Crystal & Symmetry & Method & V/N [Å3/atom] & lab value \\
\hline
corundum-type Ti2O3 & R-3c & HSE06 & 11 & volume 10.44 Å³/atom (diffraction) \\
MnIn2I4 & I-42m & r2SCAN+U+rVV10 & 40 & - \\
(H3O)CdCl2F & P-3m1 & r2SCAN+rVV10 & 14 & - \\
L12 MgPt3 & - & PBEsol & 15 & MgPt3 (P4/mmm): volume 14.00 Å³/atom (diffraction) \\
orthorhombic RbAgCuVS4 & Ama2 & r2SCAN & 25 & - \\
ScHf2ZrC2N2 & P21/m & r2SCAN & 12 & - \\
orthorhombic Ti21W2O48 & Pmm2 & r2SCAN & 11 & - \\
rhombohedral Ni6RuAl5Si3 & R3m & r2SCAN & 12 & - \\
La4MgNi & F-43m & r2SCAN & 30 & - \\
orthorhombic Hg2SiO4 & Fddd & HSE06 & 15 & - \\
orthorhombic ZrCuSb2 & Pmmn & r2SCAN & 21 & - \\
rhombohedral Cs4Au3 & R-3m & vdW-DF-cx & 53 & - \\
triclinic AuZn16Ge8Si8As31 & P1 & r2SCANh & 22 & - \\
orthorhombic silver tetrachloropalladate(II) & Pbca & r2SCAN+rVV10 & 22 & Ag2PdCl4 (Cmce): volume 23.43 Å³/atom (diffraction) \\
orthorhombic BaTi8NbGa26AlO5 & Amm2 & r2SCAN & 15 & - \\
In2GeS2 & P-3m1 & optB86b-vdW & 26 & - \\
monoclinic NaLaSe2 & C2/m & r2SCAN & 28 & - \\
Zn2Mo3O8 & P63mc & r2SCAN & 11 & volume 11.06 Å³/atom (293 K, diffraction) \\
monoclinic KSc21Te32 & P2/m & r2SCAN+rVV10 & 30 & - \\
trigonal NaSc6N2 & P-3m1 & r2SCAN & 20 & - \\
tetragonal Cu2MgHfTe4 & P-42m & r2SCAN+rVV10 & 29 & - \\
CsInSn3Se2S6 & P-3m1 & r2SCAN+rVV10 & 31 & - \\
TiCo2Ni & P4/mmm & r2SCAN & 12 & - \\
rhombohedral Hf16C15 & R-3m & r2SCAN & 13 & - \\